compound; symmetry; case; theory; volume [Å³/atom]; experimental value
MoWS4; P-6m2; -; PBE+D3(BJ); 17.3; -
W2C; Pbcn; -2.4% biaxial strain in the (001) plane; MACE-MPA-0 (machine-learned potential); 12.4; -
scrutinyite-type stannic oxide; -; -; PBE; 12.4; SnO2 (P42/mnm): volume = 11.91 Å³/atom (diffraction)
CaCdF4; P4/mmm; -; PET-MAD-S 1.6 (machine-learned potential); 13.2; -
RuCo2PdSi8; P4/mmm; -; MACE-MPA-0 (machine-learned potential); 14.2; -
Fe2CoNiB4; Pm; -1% biaxial strain in the (100) plane; PBEsol; 7.6; -
ZnSnN2 (zinc tin nitride); P-6m2; -; optB86b-vdW; 15.0; -
YGa3O6; R3; -1% biaxial strain in the (0001) plane; GFN1-xTB (tight binding); 9.7; -
SrPbHfTiO6; Pmmm; -1.5% biaxial strain in the (001) plane; PET-OMAD-S+D3(BJ) (machine-learned potential); 12.4; -
zinc-blende GaAs; F-43m; -; PBE; 24.0; volume = 22.59 Å³/atom (diffraction)
Hg4SSeTe2; Pm; -; Stillinger-Weber (force field); 29.9; -
TmVO4 (thulium vanadate); I4_1/amd; -; PBE+U; 13.3; volume = 12.66 Å³/atom (diffraction)
Nb3V2N5; Amm2; +2% biaxial strain in the (100) plane; PBEsol; 10.1; -
Lu2YSc3O9; P3m1; +3% biaxial strain in the (0001) plane; r²SCAN; 12.4; -
Ga2AlSb3; Imm2; -3% uniaxial strain along [100]; PBEsol; 28.4; -
cubic STO; Pm-3m; +1.6% uniaxial strain along [111]; PBEsol; 11.9; unstrained SrTiO3 (Pm-3m): volume = 11.85 Å³/atom (diffraction)